1. B2 CoFe [Pm-3m]: MEAM (force field) cell volume per atom 12 Å3/atom [measured: volume = 11.66 Å³/atom (diffraction)]
2. MnNiCu₂ [I4/mmm, No. 139]: SevenNet-0 (machine-learned potential) cell volume per atom 12 Å3/atom
3. Na₂MgGeSe₄ [I-4, No. 82], under 1 GPa pressure: DFT (LDA) (remark: doubtful: it relaxed to a cell whose proportions differ from the given one's by over 8%) cell volume per atom 25 Å3/atom
4. Ca₃PdAl₃Ge₂ [P-62m, No. 189]: r2SCAN+SOC cell volume per atom 20 Å3/atom